With r2SCAN+rVV10, we obtain for CaF2 [Fm-3m] (remark: without LO-TO splitting) a highest optical phonon frequency at Γ of 334 cm-1. Measurements on CaF2 (Fm-3m) find a highest zone-centre phonon of 320 cm⁻¹ (fluorite, Raman spectroscopy). Calculations on pyrochlore LHO [#227] with PET-MAD, harmonic, on a structure that the potential relaxed and DFT didn't (remark: without LO-TO splitting) yield a highest optical phonon frequency at Γ of 748 cm-1. When La2Hf2O7 (Fd-3m) is measured, the highest zone-centre phonon is 755 cm⁻¹ (pyrochlore, powder, highest Raman-active mode, F2g, Raman spectroscopy). With vdW-DF-cx, we obtain for galena (lead monosulfide) [#225] (remark: without LO-TO splitting) a highest optical phonon frequency at Γ of 79 cm-1. In the lab, it shows a highest zone-centre phonon of 65 cm⁻¹ (at 300 K). With LDA, we obtain for zircon-type lutetium vanadate (remark: without LO-TO splitting) a highest optical phonon frequency at Γ of 929 cm-1. In the lab, it shows a highest zone-centre phonon of 901 cm⁻¹ (Raman).